ordered Mg0.25Cd0.75Se [P3m1, #156], neutral vacancy on the cadmium sublattice (V_Cd) (site 2 of 3), 32-atom host supercell; hybrid DFT (HSE06); calculated widest gap in the density of states around EF: 1.523 eV; calculated E_LUMO − E_HOMO: 0.000 eV; max. atomic spin moment ms: 0.316 Bohr magnetons
thortveitite-type Sc2Si2O7, chromium at the silicon position (Cr_Si), 1 out of 8; DFT (PBEsol) (remark: doubtful); calculated widest gap in the density of states around EF: 1.804 eV
ordered In0.75Ga0.25Se [P-1, #2], cadmium at the indium position (Cd_In) (site 3 of 3), 1 out of 12; HSE06+D3(BJ); calculated widest gap in the density of states around EF: 0.547 eV; calculated E_LUMO − E_HOMO: 0.000 eV
Cd5Zn3S7Se [P3m1, #156]; M08-HX; calculated widest gap in the density of states around EF: 4.015 eV; calculated E_LUMO − E_HOMO: 4.015 eV
NbVCo2Ge2 [Pm, #6]; hybrid DFT (HSE06); calculated widest gap in the density of states around EF: 1.526 eV; calculated E_LUMO − E_HOMO: 1.526 eV
SrSn2Se3 [P-3m1], Cl substituting for Se (next to 6 Sn), 1 in 12; optPBE-vdW (remark: doubtful); calculated widest gap in the density of states around EF: 0.541 eV
Ag2CuAsSe4 [I-4, #82], phosphorus at the arsenic position (P_As), 1 out of 5; HISS (remark: doubtful); calculated widest gap in the density of states around EF: 1.297 eV
Ba2Ca2As2O [I4/mmm]; PBE0-1/3; calculated widest gap in the density of states around EF: 2.178 eV; calculated E_LUMO − E_HOMO: 2.178 eV
PbZrO3 [Imma], Cu substituting for Pb, 1 in 8; DFT (r2SCAN) (remark: doubtful: the moment doesn't fit the electron count, so bands are partly filled on this k-mesh); calculated widest gap in the density of states around EF: 2.597 eV; calculated E_LUMO − E_HOMO: 0.000 eV
ScAlO3 perovskite, selenium at the aluminum position (Se_Al), 1 out of 8; DD-PBE0; calculated widest gap in the density of states around EF: 2.519 eV; calculated E_LUMO − E_HOMO: 2.519 eV; total magnetization of the cell: 1 Bohr magnetons; max. atomic spin moment ms: 0.317 Bohr magnetons
In2Ga6Se7S [P3m1, #156], chlorine at the selenium position (Cl_Se) (site 3 of 7), 1 out of 21; r2SCAN+D3(BJ); calculated widest gap in the density of states around EF: 1.075 eV; calculated E_LUMO − E_HOMO: 0.000 eV
Sr3IrO6 [P21/c, #14]; DFT (r2SCAN) (remark: not the ground state); calculated widest gap in the density of states around EF: 0.524 eV; calculated E_LUMO − E_HOMO: 0.524 eV
Ga2AlN3 [P31m, #157]; DFT (PBEsol); calculated widest gap in the density of states around EF: 2.549 eV; calculated E_LUMO − E_HOMO: 2.549 eV [expt.: Ga2AlN3 (alloy, P63mc): band gap 4.09 eV (film, photoluminescence peak)]
GdNiBi [F-43m, #216], neutral interstitial oxygen atom (O_i), 24-atom host supercell; CAM-B3LYP; calculated widest gap in the density of states around EF: 2.335 eV; calculated E_LUMO − E_HOMO: 2.335 eV; total magnetization of the cell: 56 Bohr magnetons; max. atomic spin moment ms: 7.069 Bohr magnetons
LuH3 [P-3c1]; hybrid DFT (HSE06) (remark: doubtful: the k-points may have missed a band edge, or a crossing of bands); calculated widest gap in the density of states around EF: 0.493 eV; calculated E_LUMO − E_HOMO: 0.493 eV
Na2PbMnBr6 [R3, #146]; hybrid DFT (HSE06); calculated widest gap in the density of states around EF: 3.871 eV; calculated E_LUMO − E_HOMO: 3.871 eV; max. atomic spin moment ms: 4.673 Bohr magnetons